{"compound": "ordered CoAgSi1.5Ge0.5", "space_group": "Pm", "method": "LDA (VWN)", "DOS near EF (about ±0.4 eV) [states/eV per atom]": 0.401}
{"compound": "ordered Sn0.0625Ge0.1875Si0.75", "space_group": "P1", "system": "neutral antisite germanium on the silicon sublattice (GeSi) (site 5 of 12), 32-atom host supercell", "method": "PBEsol", "mean radial shift ⟨Δr⟩ of the defect's first neighbours (negative if inward) [angstrom]": 0.036, "maximum atomic displacement in the host lattice [angstrom]": 0.039}
{"compound": "NaLaZrTiO6", "space_group": "P2/m", "method": "HSEsol", "calculated energy band gap [eV]": 3.4}
{"compound": "ordered In0.25Ga0.25Al0.5Sb (010) surface", "space_group": "Cm", "system": "t_film = 8.8 Å", "method": "PBEsol", "surface energy [J/m^2]": 0.5}
{"compound": "MoSeTe", "space_group": "Pmn2_1", "system": "2D slab, 1 monolayer", "method": "PBE+D3(BJ)", "DOS near EF (about ±0.2 eV) [states/eV per atom]": 0.233}
{"compound": "ZrHf2C3 (10-10) surface", "space_group": "P-3m1", "system": "t_film = 8.5 Å", "method": "PBE", "remark": "doubtful: it includes the strain energy of another functional's geometry", "surface energy [J/m^2]": 3.9}
{"compound": "ordered Sn0.25Si0.75", "space_group": "R3m", "system": "silicon-site phosphorus (PSi) (next to 4 Si), sublattice concentration 1/21", "method": "PBEsol", "remark": "doubtful: it includes the strain energy of another functional's geometry", "substitutional energy [eV]": 0.5}
{"compound": "LiBaBi", "space_group": "P-62m", "system": "(10-10) surface, 21.8 Å film", "method": "HSE06@PBE", "calculated Eg (direct) [eV]": 0.974}
{"compound": "InSb", "system": "film with its surfaces parallel to the (110) planes, slab thickness of about 9 Å", "method": "PBE+D3(BJ)", "calculated energy band gap [eV]": 0.8}
{"compound": "SnPbO3", "space_group": "Cmcm", "system": "neutral antisite lead on the tin sublattice (PbSn), 30-atom host supercell", "method": "r2SCAN+D3(BJ)", "mean radial shift ⟨Δr⟩ of the defect's first neighbours (negative if inward) [angstrom]": 0.090, "maximum atomic displacement in the host lattice [angstrom]": 0.098}
{"compound": "Ni3Fe2", "system": "film with its surfaces parallel to the (100) planes, parent-cubic {211} orientation, thickness of about 7 Å, with replacement of the outermost iron by palladium", "method": "PBEsol", "DOS near EF (about ±0.2 eV) [states/eV per atom]": 1.077, "spin polarization near the Fermi level [%]": -63.95, "highest spin moment of any atom [μ_B]": 2.632}
{"compound": "Bi2Sb2Se3Te3", "space_group": "C2/m", "system": "sheet, 1 layer", "method": "PBE+D3(BJ)", "conduction band minimum below the vacuum level [eV]": 4.5}
{"compound": "Sn4P4I3Br", "space_group": "Cm", "method": "PBEsol", "volume per atom [Å³/atom]": 29}
{"compound": "ordered CuIn0.5Ga0.5O2", "space_group": "P-3m1", "method": "B3LYP", "calculated largest Eg near the Fermi energy [eV]": 2.379, "calculated electronic gap between occupied and empty levels [eV]": 2.379}
{"compound": "ZrCu2P2 (0001) surface", "space_group": "P-3m1", "system": "t_film = 6.1 Å", "method": "PBEsol", "average nearest-neighbor distance ⟨dNN⟩ [angstrom]": 2.298, "film thickness (nucleus to nucleus) [angstrom]": 3.764, "minimum nearest-neighbour distance [angstrom]": 2.197}
{"compound": "zinc-blende CdSe", "space_group": "F-43m", "system": "neutral Cd vacancy, 32-atom cell, Se-rich", "method": "PBEsol", "defect formation energy [eV]": 2.2}
{"compound": "ZrO2", "space_group": "Pnma", "method": "AM05", "calculated Eg (direct) [eV]": 4.285, "measured": "ZrO2 (monoclinic, P21/c): smallest direct gap = 5.3 eV (electron energy loss spectroscopy)"}
{"compound": "Sc3PO7", "space_group": "R3m", "method": "PBE", "calculated largest Eg near the Fermi energy [eV]": 4.651, "calculated electronic gap between occupied and empty levels [eV]": 4.651}
{"compound": "Ag3Ti (111) surface", "space_group": "Pm-3m", "system": "t_film = 9.4 Å", "method": "PBEsol", "net magnetic moment μ [μ_B/atom]": 0.5}
{"compound": "alpha-MoO3", "system": "2D slab, 2L", "method": "HSE06@PBE", "calculated energy band gap [eV]": 3.3, "measured": "bulk MoO3 (Pnma): band gap = 2.8 eV (powder, diffuse reflectance)"}
{"compound": "MgGeAsP", "space_group": "I2_12_12_1", "method": "HSE06", "remark": "doubtful: it includes the strain energy of another functional's geometry", "energy relative to the composition-weighted average of MgGeP2 and MgGeAs2 in their I-42d forms [meV/atom]": 4.855}
{"compound": "ordered ZnS0.5Se0.5 (11-20) surface", "space_group": "P3m1", "system": "t_film = 5.8 Å", "method": "PBEsol", "conduction band minimum below the vacuum level [eV]": 3.5}
{"compound": "wurtzite InP", "space_group": "P6_3mc", "method": "r²SCAN", "volume per atom [Å³/atom]": 26, "measured": "InP (F-43m): volume = 25.03 Å³/atom (diffraction)"}
{"compound": "ordered K1.5Na0.5TeO3", "space_group": "P-3", "method": "r²SCAN", "mass density [g/cm3]": 3.719, "average nearest-neighbor distance ⟨dNN⟩ [angstrom]": 2.145, "cell parameter a [angstrom]": 6.116, "cell length c [angstrom]": 6.775, "mean interatomic distance between potassium and its 6 nearest neighbouring atoms [angstrom]": 2.813, "mean interatomic distance between sodium and its 6 nearest neighbouring atoms [angstrom]": 2.588}
{"compound": "Ti5ZrO6", "space_group": "P-6", "method": "MACE-MPA-0 (machine-learned potential)", "isotropic shear modulus μ (Hill approximation) [GPa]": 54.26, "Hill Young's modulus EH [GPa]": 147.8, "largest normal-mode wavenumber at the simulation cell's Brillouin-zone center [1/cm]": 423.3, "energy relative to the composition-weighted average of TiO and ZrO in their P-62m forms [meV/atom]": 7.869}
{"compound": "PtPdRb4C4 (010) surface", "space_group": "C2/m", "system": "t_film = 8.0 Å", "method": "r²SCAN", "conduction band minimum below the vacuum level [eV]": 1.6}
{"compound": "In2Ga4SeS5", "system": "neutral S vacancy (site 1 of 5) in a sheet, 36-atom cell, from the pure elements", "method": "r²SCAN", "defect formation energy [eV]": 3.5}
{"compound": "GaInO3", "space_group": "R-3", "system": "neutral interstitial copper (Cu_i), 40-atom host supercell", "method": "PBEsol", "maximum atomic displacement in the host lattice [angstrom]": 0.245}
{"compound": "GaGeTe", "system": "neutral missing gallium atom (VGa) in a sheet, relative to the pure elements, supercell of 24 atoms", "method": "PBEsol", "defect formation energy [eV]": 1.8}
{"compound": "NbY3O7", "space_group": "Cmcm", "method": "PBEsol", "formation energy per atom [eV/atom]": -3.5}
{"compound": "Rb2CrF6", "space_group": "Fm-3m", "method": "PBEsol", "volume per atom [Å³/atom]": 17, "measured": "volume = 17.20 Å³/atom (diffraction)"}
{"compound": "ordered In0.5Ga0.5As0.5Sb0.5", "space_group": "P3m1", "system": "neutral antisite antimony on the gallium sublattice (SbGa), 36-atom host supercell", "method": "HSE03", "remark": "doubtful: the run may have ended in a false, metastable or unconverged electronic or spin state", "net magnetic moment of the simulation cell (spin only) [μ_B]": 0.093, "highest spin moment of any atom [μ_B]": 0.002}